Computed values

| crystal | symmetry | case | functional | remark | result | observed |
|---|---|---|---|---|---|---|
| Ga3AlP3As | Cm | - | DFT-LDA | - | average volume per atom 20.4 Å³ per atom | - |
| Ba2H2AtCl | P4mm | - | GGA-PBEsol | - | orientationally averaged electronic relative permittivity ε_r,∞ 4.283; directionally averaged long-wavelength refractive index 2.070; refractive index difference n_e − n_o -0.038 | - |
| ZrCu3S4 | I-42m | - | r²SCAN+SOC | - | DOS within ~0.2 eV of E_F 1.087 states/eV per atom | - |
| CdVO3 | Cmcm | - | r²SCAN+D3(BJ)-ATM | - | formation energy -2.09 eV per atom | - |
| Ge2Sc2S2Te3 | R3m | - | HISS+SOC | - | computed smallest direct gap 1.785 eV | - |
| ZnMoO4 | P2/c | - | OFR2 | - | computed smallest direct gap 2.171 eV | band gap 3.17 eV (powder, diffuse reflectance) |
| In3AlAs3P | R3m | - | rVV10 | doubtful: the gap is so narrow that the bands may be crossed or inverted | computed energy band gap 0.04 eV | - |
| K2PtSe2 | Immm | - | r²SCAN | - | average volume per atom 27.1 Å³ per atom | - |
| Zn2HgSe2Te | Cm | +1.5% shear deformation between [100] and [010] | r²SCAN | - | strain energy per atom 0.351 meV atom⁻¹; σ_shear 0.309 GPa | - |
| AgCN | R3m | - | HSE06+D3 | - | unit-cell parameter a 6.326 Å; unit-cell edge length c 5.237 Å; ρ 3.674 g/cm³; mean nearest-neighbour distance 1.447 Å | a = 6.01, c = 5.27 Å (R3m), density 3.95 g/cm³ (given as specific gravity) |
| ZnIn3PTe4 | P1 | - | HSE | - | formation energy -0.46 eV per atom | - |
| Sc2In2AlN5 | R-3m | external pressure of 4.5 GPa | HSE | - | computed energy band gap 2.58 eV | - |
| L12 FePd3 | Pm-3m | - | rev-vdW-DF2 | - | magnetization M 1.07 Bohr magnetons per atom | saturation moment per atom 1.06 μB (Cu3Au type, 300 K) |
| Ba4Pt | Pm-3m | - | GGA-PBEsol | - | DOS within ~0.2 eV of E_F 0.763 states/eV per atom; modulus of rigidity (Hill average) 11.17 GPa; Young's modulus (Voigt–Reuss–Hill average) 28.19 GPa; second-order elastic constant C11 37.60 GPa; second-order elastic constant C12 10.78 GPa; second-order elastic constant C44 9.89 GPa | - |
| InAl2NAs2 | P3m1 | (0001) biaxial strain, ε = -0.5% | r²SCAN | without LO-TO splitting | highest Γ-point phonon frequency 695 1/cm | - |
| NaAlSe2 | R-3m | - | GGA-PBEsol | - | average volume per atom 20.8 Å³ per atom | NaAlSe2 (C2/c): volume 24.88 Å³/atom (diffraction) |
| Ag2CdSiSSe3 | Cm | (001) biaxial strain, ε = -1% | SevenNet-0 (machine-learned potential) | without LO-TO splitting | highest Γ-point phonon frequency 438 1/cm | - |
| RbLaTl2Br6 | R3 | - | GGA-PBEsol | - | lowest zone-centre optic mode frequency (negative when imaginary) 27.79 1/cm; orientationally averaged electronic relative permittivity ε_r,∞ 3.491; directionally averaged long-wavelength refractive index 1.869; refractive index difference n_e − n_o -0.031 | - |
| A15 V3Ga | - | - | mBEEF | - | average volume per atom 13.3 Å³ per atom | - |
| Mg4Se3O | P-43m | - | MACE-MPA-0 (machine-learned potential) | without LO-TO splitting | highest Γ-point phonon frequency 384 1/cm | - |
| MgZn2Se3 | P31m | lattice parameters set to MgZn2S3 values | GW (G₀W₀@r²SCAN) | - | computed smallest direct gap 3.738 eV | - |
| CsRb2NbSe3Te | Cm | +1% [010] uniaxial strain | r²SCAN | without LO-TO splitting | highest Γ-point phonon frequency 319 1/cm | - |
| TiSe2 | P63mc | (0001) biaxial strain, ε = +1.6% | rVV10 | without LO-TO splitting | highest Γ-point phonon frequency 280 1/cm | - |
| trirutile MgBi2O6 | - | +3% [001] uniaxial strain, lateral dimensions fixed | GGA-PBEsol | - | lowest zone-centre optic mode frequency (negative when imaginary) 66.16 1/cm | - |
| SrCaSn2Te4 | P2/m | - | PET-OMat-S (machine-learned potential) | - | modulus of rigidity (Hill average) 21.82 GPa; Young's modulus (Voigt–Reuss–Hill average) 54.55 GPa; polycrystalline Poisson's ratio ν (Hill average) 0.250; isotropic aggregate V_P 3.532 km s⁻¹; polycrystalline transverse sound velocity 2.039 km s⁻¹; θ_D from elastic constants 206.8 K | - |
| β-HgI2 | - | external pressure of 1 GPa | r²SCAN+D3(BJ) | - | lowest zone-centre optic mode frequency (negative when imaginary) 12.98 1/cm | - |
| PtAlF6 | C2/m | - | r²SCAN+rVV10 | doubtful: the average over energy may be far from the value at the Fermi level itself, and can even change the other way | DOS within ~0.2 eV of E_F 0.682 states/eV per atom | - |
| Zn3N2 | C2/m | - | r²SCAN | - | average volume per atom 11.0 Å³ per atom | - |
| SrScAu2Ga2 | P-3m1 | - | HSE | - | average volume per atom 21.9 Å³ per atom | - |
| MgTiAuAg | F-43m | - | HSE | - | computed energy band gap 0.00 eV | - |
| skutterudite IrSb3 | - | (111) biaxial strain, ε = -2.4% | SOGGA | - | strain energy per atom 19.07 meV atom⁻¹; average in-plane stress (σ_xx + σ_yy)/2 (tensile > 0) -5.295 GPa | - |
| B7N6As | R3m | - | r²SCAN | - | ρ 3.788 g/cm³; mean nearest-neighbour distance 1.597 Å; unit-cell parameter a 2.560 Å; unit-cell edge length c 54.40 Å; mean distance d_avg of the 4 nearest atoms from the As site 2.461 Å | - |